Calculated properties

Measurements on AgI (F-43m) find a volume of 34.31 Å³/atom (diffraction). Calculations on AgI (silver iodide) (F-43m) with vdW-DF yield a mean atomic volume of 39.6 A^3/atom.
With rSCAN, we obtain for elpasolite K2NaCrF6 a highest spin moment of any atom of 2.821 μB.
With PBEsol, we obtain for Bi2RuFeO6 (bismuth ruthenium iron oxide) (R3) an average DOS within approximately ±0.2 eV of the Fermi level of 0.674 states/eV per atom, a spin polarization near the Fermi level of 21.79 % and a highest spin moment of any atom of 3.598 μB.
As measured, ZnSO4 (Pnma) has a formation enthalpy of -983 kJ/mol (powder, standard thermochemical table). Calculations on ZnSO4 (F-43m) with revPBE (remark: doubtful: it includes the strain energy of another functional's geometry) yield a heat of formation of -1.18 eV per atom.
With Stillinger-Weber (force field), we obtain for CdHgSe2 (P-4m2) (-3% biaxial strain in the (001) plane) (remark: without LO-TO splitting) a highest-frequency Γ mode without LO–TO splitting of 251 1/cm.
Calculations on Sb2SeTe2 (R3m) with r2SCAN+D3(BJ) yield a unit cell dimension a of 4.194 angstrom, a lattice parameter c of 30.14 angstrom, a ρ_calc of 6.268 g/cm^3, an average nearest-neighbor distance of 2.948 angstrom, a shortest Sb nearest-neighbour distance of 2.827 angstrom and a distance from Sb to its farthest first-shell neighbor of 3.169 angstrom.
Calculations on Pd3AuCu4 intermetallic (Pmm2) (-1% uniaxial strain along [001]) with PBEsol yield a mean atomic volume of 13.3 A^3/atom.
With AM05, we obtain for Y2GaN3 (yttrium gallium nitride) (P3m1) an electron band mass of 0.29 m_0.
Calculations on Nb4VN5 (niobium vanadium nitride) (I4/mmm) with MACE-MPA-0 (machine-learned potential) yield a heat of formation of -0.94 eV per atom.
With PET-OMat-S (machine-learned potential), we obtain for ordered Na0.5Li0.5MgPdH3 (P-3m1) a heat of formation of -0.21 eV per atom.
With PBE, we obtain for ordered AlSb0.75As0.25 (P3m1) (remark: doubtful: the gap is so narrow that the bands may be inverted) an electron band mass of 0.09 m_0.
With PET-MAD-S 1.6 (machine-learned potential), we obtain for a nanosheet of InS (indium sulfide) (+1.6% uniaxial strain in its plane, at right angles to a shortest lattice vector) an E(ε) − E(0) of 1.472 meV/atom and an in-plane uniaxial stress (+ tensile, − compressive) of 0.890 N/m.
With SevenNet-0 (machine-learned potential), we obtain for Si5CGe4 (R3m) a mean atomic volume of 19.4 A^3/atom.
With r²SCAN, we obtain for MgZnGeSb2 (P-6m2) (at 1 GPa) a mean atomic volume of 25.8 A^3/atom.
With PBEsol, we obtain for Pd6GeSi2 (P-6) a mean atomic volume of 14.2 A^3/atom.
Calculations on Rb2CrF6 (rubidium chromium fluoride) (Fm-3m) (+3% biaxial strain in the (001) plane, other dimensions held) with PBEsol yield an average nearest-neighbor distance of 2.104 angstrom, a shortest Rb nearest-neighbour distance of 3.059 angstrom and a distance from Rb to its farthest first-shell neighbor of 3.098 angstrom.